Simulation summary

compound  symmetry  case  theory  remark  calculated energy gap [eV]  experiment
cubic O3SrTi  Pm-3m  (001) in-plane biaxial strain of +2%  GW (G₀W₀@LDA)  -  3.23  unstrained O3SrTi (Pm-3m): band gap = 3.2 eV (bulk)
Co2Sn2Zr  I4/mmm  -  PBEsol  -  0.00  -
GaInSSe  P-6m2  (0001) in-plane biaxial strain of +1.5%  LDA  doubtful: the gap is so narrow that the bands may be crossed or inverted  0.13  -
GeN4O2SiTi2  P1  -  GW (G₀W₀@PBE)  -  4.29  -
cubic perovskite O3RuSr  -  -  HSE06  -  0.00  O3RuSr (Pnma): band gap = 0 eV (a metal, no gap)
ordered WS0.5Se1.5  Pmn21  (001) in-plane biaxial strain of -2.25%  PBE0@PBE  -  1.99  -
ordered Sn0.125Si0.875  P3m1  -  MS2  doubtful: the gap is so narrow that the bands may be crossed or inverted  0.12  -
AuPdSn8  C222  (100)-plane biaxial strain: +3%, cell clamped out of plane  r²SCAN  -  0.00  -
Mo2S3Se  P3m1  at 1.5 GPa  r2SCAN+D3(BJ)  -  0.78  Mo2S3Se (alloy, P63/mmc): optical gap = 1.79 eV (1 layer, photoluminescence)
Hg8SSe3Te4  C2/m  -  optB88-vdW  -  0.00  -
ordered Ga0.5In0.5N  P-4m2  P = 1.5 GPa  r²SCAN  -  0.68  Ga0.5In0.5N (alloy, wurtzite, P63mc): band gap = 1.75 eV (film, 295 K, optical absorption)
GeI2  P42/mnm  using the SnI2 cell parameters  HSE06  -  2.09  unstrained GeI2 (P-3m1): band gap = 2.59 eV (optical measurement)
ZrTe2  P-3m1  +0.5% biaxial strain in the (0001) plane  LDA  -  0.00  -
CdH2O2  Cm  -  HSE06@PBE  -  3.25  CdH2O2 (P-3m1): band gap = 4.45 eV (nanostructure, 40 nm, optical absorption)
Co3Pt  Pm-3m  at 5 GPa  LDA  -  0.00  -
Ga2O7PSc  Cm  -  HSE06  -  6.09  -
O6Ti2Zr  C222  P = 1.5 GPa  PBEsol  -  3.80  -
rhombohedral S2W  -  P = 1.5 GPa  HSE06@PBE  -  1.23  S2W (3R, R3m) at ambient pressure: optical gap = 2.07 eV
cinnabar (HgS)  P3221  (0001) in-plane biaxial strain of -3%  HSE06  -  1.75  unstrained HgS (P3221): band gap = 2.0 eV
O6PbSc2Zr  P21/c  using the CaSc2ZrO6 cell parameters  PBEsol  -  1.12  -
Be5Hf  P6/mmm  under +4.5% shear between [1-100] and [0001]  LDA  -  0.00  -
HfO4Sn  P-3m1  (0001)-plane biaxial strain: +2%, cell clamped out of plane  GW (G₀W₀@PBE)  -  3.28  -
3C-CSi  F-43m  ε_[110] = +2.4%, uniaxial  HSE06  -  2.27  unstrained CSi (3C, F-43m): band gap = 2.42 eV (indirect, cryogenic temperature)
CoTe  P63/mmc  -  PBE  -  0.00  -